1. SnBiSbTe4, neutral Te vacancy (next to 3 Bi and 3 Sn) in a sheet, 28-site supercell: HSE06@PBE (remark: doubtful) ionization potential 4.54 eV
2. HfCoNiSi2 (C2/m), (010) surface, 5.5 Å film: DFT (PBEsol) average DOS within approximately ±0.2 eV of the Fermi level 0.917 states/eV per atom
3. FeTi2S4 (C2/m): DFT (PBEsol) atomic volume 14.7 Å3/atom
4. BiSbSeTe2 (P21/m), 2D form, 1-layer: HSE06@PBE ionization potential 5.47 eV
5. rock-salt BaSe (Fm-3m): DFT (PBEsol) atomic volume 35.6 Å3/atom [experiment: volume = 35.94 Å³/atom (diffraction)]
6. CoPtAuCu (Pmm2), (110) facet, d_slab = 6.7 Å: SevenNet-0 (machine-learned potential) surface energy σ 1.39 J/m²
7. InB3P2Sb2 (R3m), (11-20) surface, 9.3 Å film: optB86b-vdW (remark: doubtful: it includes the strain energy of another functional's geometry) surface energy σ 0.76 J/m²
8. MgCdZn4O6 (P3m1), Ga substituting for Zn (site 4 of 4), 1 in 12: PBE+D3 (remark: doubtful: it includes the strain energy of another functional's geometry) substitution energy -1.22 eV
9. A15 Ta, (001) facet, d_slab = 8.5 Å: DFT (PBEsol) surface energy σ 2.97 J/m² [experiment: Ta (bcc, Im-3m): mean surface energy = 2.9 J/m² (best value, extrapolated to 0 K)]
10. CuTe, neutral Te vacancy in a sheet, 32-site supercell: DFT (PBEsol) average DOS within approximately ±0.4 eV of the Fermi level 0.388 states/eV per atom
11. LaAuAl3 (I4mm), neutral Al-on-Au antisite defect, vs. pure elements, 25 atoms/cell: DFT (PBE) (remark: doubtful: it includes the strain energy of another functional's geometry) formation energy E_f 1.25 eV
12. AgAlSSe (Cc), (010) facet, d_slab = 4.2 Å: DFT (PBE) ionization potential 6.20 eV
13. LiBO2 (I-42d), (110) surface, 7.4 Å film: HSE06@PBE ionization potential 7.88 eV
14. HfSiO4 (P21), Al-for-Si substitution (site 1 of 2), 1 out of 4: DFT (PBEsol) net spin magnetic moment per cell 1 μ_B, maximum atom-resolved spin moment 0.135 μ_B
15. MgCu2-type BaPd2, Ag-for-Pd substitution, 1 out of 16: r2SCAN meta-GGA unit-cell edge length a 8.043 Å, ⟨dNN⟩ (dopant site, 6-fold coordination) 2.837 Å, relative variation of the volume per atom 0.897 %
16. alpha-Ga2O3 (R-3c), (0001) facet, d_slab = 6.7 Å: r²SCAN+D3(BJ) ionization potential 7.31 eV